Simulation summary

At the DFT (PBEsol) level, cubic CsPbBr3 shows a ρ of 4.731 g/cc, a ⟨dNN⟩ of 3.185 Å, a cell length a of 5.882 Å and a shortest Pb–X distance (X any atom) of 2.941 Å. Measurements on CsPbBr3 (Pm-3m) find a = 5.874 Å (perovskite, high-temperature form). Measurements on CsPbBr3 (orthorhombic, Pnma) find a density of 4.86 g/cm³. At the DFT (PBEsol) level, In2TeSe (space group #123) shows a volume of 25.0 A^3/atom. At the PBE+rVV10L+U level, BiTiO3 (space group #221) (external pressure of 4 GPa) shows a near-Fermi-level density of states (DOS, window half-width ≈ 0.2 eV) of 0.448 states/eV per atom. At the PBE+D3(BJ)-ATM level, NbO2 (space group I41/amd) shows a volume of 11.8 A^3/atom. As measured, NbO2 (I41/a) has a volume of 11.68 Å³/atom (diffraction). At the DFT (PBE) level, VTaNbC3 (space group #8) shows a near-Fermi-level density of states (DOS, window half-width ≈ 0.4 eV) of 0.440 states/eV per atom. According to DFT (PBE), Sc3Al2N5 (space group #166) (-1% (11-20) biaxial strain) has a volume of 10.2 A^3/atom. At the DFT (PBE) level, RbKMnF4 (space group I4mm) (+3% biaxial strain in the (100) plane, other dimensions held) shows an electron band mass of 0.52 m_e. According to HSE06@PBE, Cs3InI3Br3 (space group #160) (external pressure of 1 GPa) has a calculated energy band gap of 3.25 eV. At the DFT (PBE) level, HfZrSi2 (space group Cmmm) (on the lattice of HfTiSi2) (remark: doubtful) shows an average Fermi velocity of 5.049 10⁵ m/s. According to revPBE, A15 Zr3Sn (space group #223) has a calculated energy band gap of 0.00 eV. When it is measured, the band gap is 0 eV (A15, a metal, no gap). According to optB88-vdW, delta2-MoN has a volume of 10.3 A^3/atom. When MoN (P63mc) is measured, the volume is 10.01 Å³/atom (diffraction). According to DFT (PBEsol), PdAuCu2Sn2 (space group #65) (remark: doubtful: it includes the strain energy of another functional's geometry) has a total-energy difference E − E(ordered I4mm) of 2.493 meV per atom. According to r2SCAN meta-GGA, WMoN2 (space group #44) has a near-Fermi-level density of states (DOS, window half-width ≈ 0.2 eV) of 0.415 states/eV per atom. At the GLLB-SC level, PbZnSSe (space group P3m1) (at 2 GPa) shows a calculated energy band gap of 1.73 eV. At the PET-OMAD-S (machine-learned potential) level, Ca3AsSb (space group #25) (+2% (001) biaxial strain) shows a strain energy of 5.439 meV per atom and a half-trace of the in-plane stress tensor (compression negative) of 1.215 GPa. According to MACE-MPA-0 (machine-learned potential), Fe2CoNiB4 (space group Pm) (+2% biaxial strain in the (010) plane) has a strain energy of 5.313 meV per atom and a half-trace of the in-plane stress tensor (compression negative) of 5.348 GPa.